{"compound": "MgTiN2", "space_group": "I-42d", "system": "temperature: 300", "method": "hybrid DFT (HSE06)", "lattice thermal conductivity along c at 300 K by the Boltzmann equation in HSE06 [W/(m K)]": 64.32}
{"compound": "cubic aluminum zirconium sulfide AlZr2S4", "space_group": "Fd-3m", "method": "DFT (r2SCAN)", "shear modulus [GPa]": 29, "Young's modulus [GPa]": 79}
{"compound": "CuTe2", "space_group": "Pa-3", "method": "DFT-LDA", "bulk modulus [GPa]": 75}
{"compound": "tetragonal Sc-Ru-Al compound Sc2RuAl(102)", "space_group": "P4/mmm", "method": "DFT (r2SCAN)", "work function [eV]": 3.7}
{"compound": "triclinic Rb4LiSn8TeBr3Cl16", "space_group": "P1", "method": "HSEsol", "electronic permittivity": 3.91, "lowest optical vibration at Γ [cm⁻¹]": 20, "highest vibration at Γ, with the longitudinal shift [cm⁻¹]": 397}
{"compound": "orthorhombic manganese scandium gallium sulfide MnScGaS4", "space_group": "Pnma", "method": "DFT (r2SCAN)", "largest atomic moment [μB]": 4.36, "magnetisation [T]": 0.00, "lead of parallel spins over the best other order [meV per magnetic atom]": -37}
{"compound": "rhombohedral Ta2Nb2C3S2", "space_group": "R3m", "method": "r2SCAN+D4", "density [g/cm³]": 8.71, "energy above competing phases [meV/atom]": 52, "states at Fermi level [per eV per atom]": 0.21}
{"compound": "WSi4As2P4", "space_group": "P-6m2", "method": "rev-vdW-DF2", "density [g/cm³]": 4.25, "energy above competing phases [meV/atom]": 33}
{"compound": "rhombohedral Ir4Ge3Sb6Te3", "space_group": "R-3", "method": "hybrid DFT (HSE06)", "calculated least direct gap [eV]": 0.98}
{"compound": "rhombohedral barium iridium oxide Ba3Ir2O9", "space_group": "R-3c", "method": "DFT (r2SCAN)", "bulk modulus [GPa]": 79}
{"compound": "marcasite-type OsSb2", "system": "temperature: 300, bands: hse06, carriers: electrons, doping: 19", "method": "perturbation theory (r2SCAN)", "electronic permittivity, as AMSET was given it": 18.4}
{"compound": "Be2GeN2", "space_group": "Cmc21", "system": "temperature: 300", "method": "hybrid DFT (HSE06)", "lattice thermal conductivity along c at 300 K by the Boltzmann equation in HSE06 [W/(m K)]": 84.43, "rise in the lattice thermal conductivity in HSE06 at 300 K with one isotope of each element [%]": 10.1}
{"compound": "orthorhombic Cr3BeSiB4", "space_group": "Imm2", "method": "r2SCAN with the coupling to phonons", "Sommerfeld coefficient γ in r2SCAN [mJ/(mol K²)]": 9.04}
{"compound": "rhombohedral BaTiO3", "measured": "BaTiO3 (P4mm): band gap 3.1 eV (single crystal)", "method": "DFT (r2SCAN)", "calculated band gap [eV]": 2.9}
{"compound": "rhombohedral CuSbTe2", "space_group": "R-3m", "method": "r2SCAN+rVV10", "density [g/cm³]": 6.56, "energy above competing phases [meV/atom]": 36, "cohesive energy [eV/atom]": 3.05}
{"compound": "tetragonal Mg-Ir-Al compound MgIr8Al7", "space_group": "P4/mmm", "method": "DFT (r2SCAN)", "calculated band gap [eV]": 0.0}
{"compound": "tetragonal gallium telluride Ga2Te5", "space_group": "I4/m", "measured": "Ga2Te5 (I4/m): smallest direct gap 1.36 eV (film, optical absorption corrected for scattering)", "method": "hybrid DFT (HSE06)", "calculated band gap [eV]": 1.5}
{"compound": "rhombohedral gallium aluminum oxide GaAlO3", "space_group": "R3c", "system": "temperature: 300", "method": "Boltzmann equation in the hybrid HSE06", "mean lattice thermal conductivity at 300 K by the Boltzmann equation in HSE06 [W/(m K)]": 16.66, "lattice thermal conductivity in HSE06 at 300 K in the worst direction [W/(m K)]": 15.6, "ratio of the best direction's lattice thermal conductivity to the worst's at 300 K by the Boltzmann equation in HSE06": 1.20, "mean width of the phonons, as a share of their frequency, at 300 K by the Boltzmann equation in HSE06 [%]": 1.31, "share of the lattice thermal conductivity that is tunnelling between modes at 300 K by the Boltzmann equation in HSE06 [%]": 2.70}
{"compound": "monoclinic CsCuPTeSe2", "space_group": "P21/c", "method": "DFT (r2SCAN)", "formation energy [eV/atom]": -0.6}
{"compound": "Na4Cu6O5", "space_group": "P31c", "method": "r2SCAN+U", "volume [Å³/atom]": 14}
{"compound": "monoclinic nickel chromium tungsten oxide Ni2CrWO8", "space_group": "P2", "method": "r2SCAN with the gap of HSE06, with independent particles", "film's extinction coefficient k at 193 nm": 1.60, "film's refractive index n at 193 nm": 1.91}
{"compound": "orthorhombic yttrium tantalum oxide Y3TaO7", "space_group": "C2221", "method": "DFT (r2SCAN)", "calculated band gap [eV]": 4.1}
{"compound": "marcasite-type RuP2", "space_group": "Pnnm", "system": "(101) surface", "method": "DFT (r2SCAN)", "surface energy [J/m2]": 1.6}
{"compound": "orthorhombic ZnSeO3", "space_group": "Pnma", "method": "hybrid DFT (HSE06)", "calculated least direct gap [eV]": 5.38, "calculated band gap with spin-orbit coupling [eV]": 5.18}